{"formula": "trigonal LaMgIO6", "sg": "#149", "xc": "DFT (PBE)", "magnetic moment per atom [Bohr magnetons per atom]": 0.0}
{"formula": "orthorhombic K2Zn3SiAs4", "sg": "#21", "xc": "HSE06 hybrid DFT", "volume [Å³/atom]": 24}
{"formula": "cubic Mn3As", "sg": "#223", "xc": "r2SCAN meta-GGA", "D_calc [g/cm3]": 6.99, "formation energy with respect to competing phases [meV per atom]": 177, "cohesive energy of the solid [eV atom⁻¹]": 3.24, "density of states at the Fermi level [per eV per atom]": 0.58}
{"formula": "cubic RbRuO3", "sg": "#221", "xc": "r2SCAN+rVV10", "maximum magnetic moment on an individual atom [μB]": 1.20, "saturation magnetization [T]": 0.00, "energy advantage of parallel spin alignment over the best alternative arrangement [meV per magnetic atom]": -188}
{"formula": "tetragonal RhOF", "sg": "#84", "xc": "r2SCAN meta-GGA", "volume [Å³/atom]": 11}
{"formula": "orthorhombic V4IrPtB4", "sg": "#71", "xc": "r2SCAN meta-GGA", "compression modulus [GPa]": 271}
{"formula": "cubic Rb3BiSe3", "sg": "#198", "xc": "HSEsol", "theoretical bandgap energy [eV]": 2.9}
{"formula": "LuFe2Ge2", "sg": "I4/mmm", "xc": "r2SCAN meta-GGA", "magnetic moment per atom [Bohr magnetons per atom]": 1.1}
{"formula": "tetragonal Fe6SiP", "sg": "#123", "xc": "DFT (PBE)", "volume [Å³/atom]": 11}
{"formula": "rhombohedral LiCuFe4O8", "sg": "#160", "xc": "r2SCAN meta-GGA", "volume [Å³/atom]": 10}
{"formula": "orthorhombic KFe2OF5", "sg": "#71", "xc": "r2SCAN+U fit to orders", "spin-wave bandwidth from exchange constants fitted to magnetic orderings [meV]": 92, "Curie-Weiss temperature from energy mapping [K]": -1007, "spin-wave velocity v_sw from exchange constants fitted to different magnetic orders [km/s]": 32.2, "mean-field T_N from exchange constants fitted to magnetic orderings [K]": 954}
{"formula": "tetragonal Zr2RuIn8", "sg": "#123", "xc": "r2SCAN meta-GGA", "magnetic moment per atom [Bohr magnetons per atom]": 0.0}
{"formula": "cubic Sr4Mn3SnO12", "sg": "#229", "xc": "r2SCAN+U", "magnetic moment per atom [Bohr magnetons per atom]": 0.0}
{"formula": "trigonal BiMnTaO6", "sg": "#149", "xc": "the learned potential PET-OMATPES", "energy above the crystal of the most stable alternative structure found, with both relaxed and evaluated by a machine-learned potential [meV per atom]": -1}
{"formula": "hexagonal BaCoN", "sg": "#194", "xc": "r2SCAN meta-GGA", "energy advantage of parallel spin alignment over the best alternative arrangement [meV per magnetic atom]": -336}
{"formula": "tetragonal Pb2CrTiO6", "sg": "#107", "xc": "r2SCAN meta-GGA", "formation energy from the elements [eV atom⁻¹]": -2.1}
{"formula": "tetragonal Sr2NiNbO6", "sg": "#87", "xc": "HSE06 hybrid DFT", "Heyd–Scuseria–Ernzerhof (HSE06) energy gap E_g [eV]": 0.90}
{"formula": "cubic LiRhAl2", "sg": "#225", "xc": "r2SCAN meta-GGA", "volume [Å³/atom]": 13, "experimental value": "volume = 13.35 Å³/atom (diffraction)"}
{"formula": "U2Sb", "sg": "Pnma", "xc": "r2SCAN meta-GGA", "volume [Å³/atom]": 25}
{"formula": "InOF", "sg": "Fddd", "xc": "r2SCAN meta-GGA", "electronic contribution to the dielectric constant from r2SCAN": 3.48}
{"formula": "BeAl2TiO6", "sg": "P21", "xc": "HSE06 hybrid DFT", "theoretical bandgap energy [eV]": 4.7}
{"formula": "orthorhombic ZrCu2BeAl2", "sg": "#65", "xc": "r2SCAN meta-GGA", "formation energy from the elements [eV atom⁻¹]": -0.4}
{"formula": "HfTeSe", "sg": "P3m1", "xc": "r2SCAN meta-GGA", "volume [Å³/atom]": 30}
{"formula": "orthorhombic cadmium dihydroxide", "sg": "#31", "xc": "HSE06 hybrid DFT", "theoretical bandgap energy [eV]": 3.4, "experimental value": "Cd(OH)2 (P-3m1): band gap = 4.45 eV (nanostructure, 40 nm, optical absorption)"}
{"formula": "Tl2AlF5", "sg": "P4/mmm", "xc": "HSE06 hybrid DFT", "theoretical bandgap energy [eV]": 4.8}
{"formula": "monoclinic (PCl3)(PIBr2Cl2)", "sg": "#8", "xc": "r2SCAN+D4", "theoretical lowest direct bandgap [eV]": 2.49}
{"formula": "orthorhombic In2Te2Se", "sg": "#44", "xc": "DD-RSH-CAM with spin-orbit coupling", "theoretical excess of the smallest direct bandgap over the fundamental bandgap at the DD-RSH-CAM level [eV]": 0.00}
{"formula": "ZnGeF6", "sg": "R-3", "xc": "r2SCAN meta-GGA", "D_calc [g/cm3]": 4.44, "formation energy with respect to competing phases [meV per atom]": -102, "cohesive energy of the solid [eV atom⁻¹]": 3.98}
{"formula": "Hf5Ga3", "sg": "P63/mcm", "case": "no spin", "xc": "r2SCAN meta-GGA", "D_calc [g/cm3]": 11.74, "cohesive energy of the solid [eV atom⁻¹]": 5.55, "density of states at the Fermi level [per eV per atom]": 0.87}
{"formula": "monoclinic disulfur difluoride", "sg": "#5", "xc": "r2SCAN+D4", "D_calc [g/cm3]": 1.89, "formation energy with respect to competing phases [meV per atom]": 174}
{"formula": "β-manganese(II) pyrovanadate", "sg": "#12", "xc": "r2SCAN+U", "D_calc [g/cm3]": 3.84, "experimental value": "density = 3.79 g/cm³ (thortveitite type, pycnometry)"}
{"formula": "Ba3CuCoVO8", "sg": "Cm", "xc": "r2SCAN+U", "D_calc [g/cm3]": 5.54, "formation energy with respect to competing phases [meV per atom]": 74}